DFT results

compound & space group & system & functional & computed Eg [eV] & measured \\
\hline
Al2InN3 & P3m1 & cell parameters taken from GaAl2N3 & LDA (VWN) & 1.59 & - \\
CuAu-ordered GaP0.5As0.5 & - & +2.25% biaxial strain parallel to (001), zero out-of-plane strain & PBE0@PBE & 2.14 & unstrained GaP0.5As0.5 (alloy, F-43m): band gap 2.0 eV (300 K) \\
cristobalite-type BPO4 & - & +3% biaxial strain parallel to (100), zero out-of-plane strain & HSE06@PBE & 9.16 & - \\
hcp Hf & P63/mmc & - & AM05 & 0.00 & band gap 0 eV (a metal, no gap) \\